1. ZnSiSb₂ [I-42d], +0.5% biaxial strain in the (100) plane: optB88-vdW volume 28 Å3/atom
2. LaRbSeTe [R3m]: LC-ωPBE volume 37 Å3/atom
3. MnS [Cmc2₁]: SevenNet-0 (machine-learned potential) (remark: doubtful) volume 23 Å3/atom [expt.: MnS (F-43m): volume 21.95 Å³/atom (diffraction)]
4. Au₄Rh₄Pt [I4/mmm]: BEEF-vdW volume 16 Å3/atom